* B2 AlRu in Pm-3m: PBEsol volume 13.2 Å³ per atom; vs expt.: volume = 13.39 Å³/atom (diffraction)
* hcp Zn, at 5 GPa: r²SCAN volume 13.8 Å³ per atom; vs expt.: Zn (P63/mmc) at ambient pressure: volume = 15.21 Å³/atom (diffraction)